Compound, Symmetry, Case, Method, Remark, Result, observed
W3BC3, No. 44, -, DFT (PBEsol), -, energy of formation 0.7 eV per atom, -
Nb2SnTe6, No. 12, -, DFT-LDA, -, density of states within about 0.2 eV of the Fermi level 0.525 states/eV per atom, -
C52H46O4, No. 2, under an applied pressure of 2 GPa, M06-2X, -, calculated smallest direct gap 4.893 eV, -
Ga7AlS8, No. 156, (0001) plane strained biaxially by +2%, HSE06+D3, -, mean electron mass 0.64 electron masses, -
Sr2Pt4SnGeSi2, No. 115, -, DFT (r2SCAN), -, volume 20 Å³ per atom, -
PdAgCuS4, No. 74, -, DFT (r2SCAN), -, volume 19 Å³ per atom, -
IrNi3Cu4, No. 35, -, hybrid DFT (HSE06), -, density of states within about 0.2 eV of the Fermi level 0.286 states/eV per atom; spin polarisation near the Fermi level -6.74 %; largest spin moment on one atom 1.033 μB, -
Ca6In2O, No. 225, (110) plane strained biaxially by +2%, SevenNet-0 (machine-learned potential), -, "energy relative to the unstrained cell 4.109 meV/atom; mean in-plane stress, positive in tension 1.133 GPa", -
vacancy-ordered double perovskite Cs2PtI6, -, (111) plane strained biaxially by +1.5%, mBJ, doubtful, hole mass (harmonic mean over directions) 1.214 m_e, -
LaErCu2Si2, P-3m1, -, r²SCAN+SOC, -, net moment 0.5 μB per atom, -
U2PN2, No. 164, -, DFT (PBEsol), -, density of states within about 0.2 eV of the Fermi level 1.747 states/eV per atom; spin polarisation near the Fermi level 37.96 %; largest spin moment on one atom 0.506 μB; Poisson's ratio (Hill average) 0.248; longitudinal speed of sound in a polycrystal 4.994 km/s; transverse speed of sound in a polycrystal 2.891 km/s, "ordered moment = 1.7 μB (for U, at 4 K, by neutron diffraction)"
Mn3Fe2Co2, No. 160, -, DFT (r2SCAN), -, density of states within about 0.2 eV of the Fermi level 1.420 states/eV per atom, -